First-principles data

1. CrAl [Fd-3m], +3% biaxial strain parallel to (110): LDA cell volume per atom 12.4 Å³/atom
2. CdSc2Ni [P4/mmm]: BEEF-vdW cell volume per atom 19.3 Å³/atom
3. V12As3P [Fm-3]: PBEsol cell volume per atom 12.6 Å³/atom
4. SrSbVO5 [P-1], -2% biaxial strain parallel to (100): r2SCAN cell volume per atom 15.3 Å³/atom
5. CaIrO3 [P6322], +1% biaxial strain parallel to (0001): r2SCAN cell volume per atom 13.7 Å³/atom; vs experimental value: unstrained CaIrO3 (Cmcm): volume = 11.34 Å³/atom (298 K, diffraction)
6. HgZn3SSe3 [Cm]: PET-OMat-S (machine-learned potential) cell volume per atom 24.3 Å³/atom
7. PbCdSTe [R3m]: vdW-DF-cx cell volume per atom 26.9 Å³/atom
8. NbTa3B4 [Pmm2]: r2SCAN cell volume per atom 11.3 Å³/atom
9. LaCeCu2Sn2 [P-6m2]: HSE06 (remark: doubtful) cell volume per atom 24.9 Å³/atom
10. IrSbTe [Pmn21]: PBEsol cell volume per atom 22.8 Å³/atom
11. Ga2Al2Se3S [P3m1], at 1 GPa: PBEsol+D3 cell volume per atom 22.8 Å³/atom
12. Ti2AlO [P63/mmc]: WC cell volume per atom 12.8 Å³/atom
13. CdHg2ZnTe4 [I-4]: SOGGA cell volume per atom 32.2 Å³/atom
14. TiTaNbN3 [P3m1], at 3 GPa: PBEsol cell volume per atom 10.0 Å³/atom
15. Hf2CSe [P63/mmc], +2.4% biaxial strain in the (0001) plane: PBEsol cell volume per atom 16.0 Å³/atom
16. HfTa6P4 [P-6m2]: r2SCAN cell volume per atom 16.1 Å³/atom
17. In2Al3AsBi4 [R3m]: HISS cell volume per atom 31.9 Å³/atom
18. Cu5AuSn2 [Amm2], -0.75% biaxial strain in the (001) plane: PBEsol cell volume per atom 14.7 Å³/atom
19. Se3S [C2], ordering with C2 symmetry, 50% of pairs unlike: r2SCAN+D3(BJ) cell volume per atom 28.4 Å³/atom
20. SrLaInO4 [I4mm]: PBEsol cell volume per atom 15.1 Å³/atom
21. NiPd2 [C2/m], at 16 GPa: HSE06 cell volume per atom 13.0 Å³/atom
22. Sr8AgN4 [R-3m]: r2SCAN cell volume per atom 29.0 Å³/atom
23. V2AgO6 [P-1], at 8 GPa: PBEsol cell volume per atom 10.7 Å³/atom
24. In5BAs4Sb2 [P3m1]: r2SCAN cell volume per atom 28.4 Å³/atom